La3CuGeSe7 in P6_3, No. 173
functional: DFT-r2SCAN
cohesive energy: 4.75 eV per atom

calomel (dimercury dichloride)
functional: HSEsol
volume: 27.4 Å³ per atom
experimental value: volume = 27.35 Å³/atom (diffraction)

manganese(II) metasilicate clinopyroxene
functional: vdW-DF2, Reuss's bound, as under hydrostatic pressure
bulk modulus: 53 GPa
experimental value: bulk modulus = 102 GPa (clinopyroxene P21/c)

zinc-blende CdTe in F-43m
functional: r2SCAN+D3
TO phonon at Γ: 140 cm⁻¹
experimental value: zone-centre TO phonon = 140 cm⁻¹ (single crystal, 293 K, polished on pitch, infrared reflectivity)